Simulation summary

We ran GGA-PBE on ordered Sn₀.₂Ge₀.₄Si₀.₄ (R3m) and found that its mean atomic volume is 24.5 Å³/atom.

When Co₃NiSi₄ (R3) (uniaxially strained by -4.5% along [11̄00]) is calculated with GGA-PBEsol, the mean atomic volume is 10.5 Å³/atom.

When zirconium trichloride (ZrCl₃) (P6₃/mcm) (ε_biax = -0.8% in the (0001) plane) is calculated with LDA, the mean atomic volume is 23.4 Å³/atom. In experiments on unstrained ZrCl3 (C2/m), the volume is 40.84 Å³/atom (diffraction).

When KBiTi₂O₆ (Fm3̄m) is calculated with r²SCAN, the mean atomic volume is 11.8 Å³/atom.

We ran GGA-PBEsol on AlB2-type yttrium diboride and found that its mean atomic volume is 11.8 Å³/atom. In the lab, it shows a volume of 11.98 Å³/atom (diffraction).

We ran LDA on GeScSb₃Te₇ (P3m1) and found that its mean atomic volume is 29.7 Å³/atom.

When IrPdNiSi₆ (Imm2) is calculated with GGA-PBEsol, the mean atomic volume is 14.6 Å³/atom.

When GeSi₂N₄ (P2₁/m) (ε_biax = -1% in the (010) plane) is calculated with GGA-PBEsol, the mean atomic volume is 10.9 Å³/atom.

When AlGaO₃ (R3̄) (ε_biax = +3% in the (0001) plane) is calculated with GGA-PBEsol, the mean atomic volume is 9.5 Å³/atom.

We ran GGA-PBE on Ti₃MoRuCo (P4mm) (ε_biax = -0.5% in the (001) plane) and found that its mean atomic volume is 14.5 Å³/atom.

When SnSi4 (R3m) is calculated with GGA-PBEsol, the mean atomic volume is 22.6 Å³/atom.

When TaNbC2 (P-1) is calculated with PET-OMAD-S (machine-learned potential), the mean atomic volume is 11.0 Å³/atom.

We ran GGA-PBE on tantalum phosphide (TaP) (I4₁md) and found that its mean atomic volume is 15.9 Å³/atom.

We ran MACE-MPA-0 (machine-learned potential) on ordered Cd₀.₅Hg₀.₅S₀.₅Se₀.₅ (P3m1) and found that its mean atomic volume is 28.6 Å³/atom.

We ran MACE-MPA-0+D3(BJ) (machine-learned potential) on ilmenite-type MnNiO₃ (ε_biax = -0.8% in the (112̄0) plane) and found that its mean atomic volume is 9.8 Å³/atom.

When K2NiO2 (I4/mmm) (-2% biaxial strain in the (001) plane) is calculated with GGA-PBEsol, the mean atomic volume is 18.8 Å³/atom. In the lab, unstrained K2NiO2 (I4/mmm) shows a volume of 20.06 Å³/atom (diffraction).

We ran r²SCAN on Li2ClF (P4/mmm) and found that its mean atomic volume is 12.9 Å³/atom.

When TaPtSe₄ (P2/m) (at a pressure of 6 GPa) is calculated with PBE+D3(BJ), the mean atomic volume is 19.6 Å³/atom.

We ran GGA-PBEsol on SiPd (P6₃/mmc) and found that its mean atomic volume is 15.4 Å³/atom. In the lab, SiPd (Pnma) shows a volume of 14.51 Å³/atom (diffraction).

We ran r²SCAN on ordered HgSe₀.₂Te₀.₈ (R3m) and found that its mean atomic volume is 34.4 Å³/atom.

We ran GGA-PBE on ilmenite-type ZnSiO3 (R-3) and found that its mean atomic volume is 9.4 Å³/atom. Measurements on ZnSiO3 (C2/c) find a volume of 11.05 Å³/atom (diffraction).

We ran GGA-PBE on W6Ag (Fmmm) (-0.8% biaxial strain in the (100) plane) and found that its mean atomic volume is 16.3 Å³/atom.

When GaAlP2 (P-4m2) (+0.75% uniaxial strain along [001]) is calculated with PET-MAD-S 1.6 (machine-learned potential), the mean atomic volume is 20.5 Å³/atom.

When Zr₂FeB₂ (P4/mbm) is calculated with MACE-MPA-0 (machine-learned potential), the mean atomic volume is 12.6 Å³/atom.

When ordered InTe₀.₅Se₀.₅ (R3m) is calculated with r²SCAN+D3(BJ), the mean atomic volume is 32.3 Å³/atom.

We ran rVV10 on SnMoSe₄ (Pmma) (at a pressure of 2 GPa) and found that its mean atomic volume is 23.4 Å³/atom.

When NiCu (P-6m2) is calculated with GGA-PBEsol, the mean atomic volume is 10.8 Å³/atom.

When Sc5Y2N7 (C2/m) is calculated with GGA-PBEsol, the mean atomic volume is 12.1 Å³/atom.

We ran GGA-PBE on Pb2TeS (R-3m) and found that its mean atomic volume is 30.8 Å³/atom.

We ran LDA on Pt₃Pd₄NiSi₈ (Pm) (uniaxially strained by -3% along [100]) and found that its mean atomic volume is 14.0 Å³/atom.

We ran CHGNet 0.3.0 (machine-learned potential) on cubic strontium titanate and found that its mean atomic volume is 12.3 Å³/atom. Measurements on it find a volume of 11.91 Å³/atom (diffraction).

When cubic rhenium trioxide (uniaxially strained by -1% along [001]) is calculated with GGA-PBE, the mean atomic volume is 13.4 Å³/atom. In experiments on unstrained ReO3 (Pm-3m), the volume is 13.02 Å³/atom (diffraction).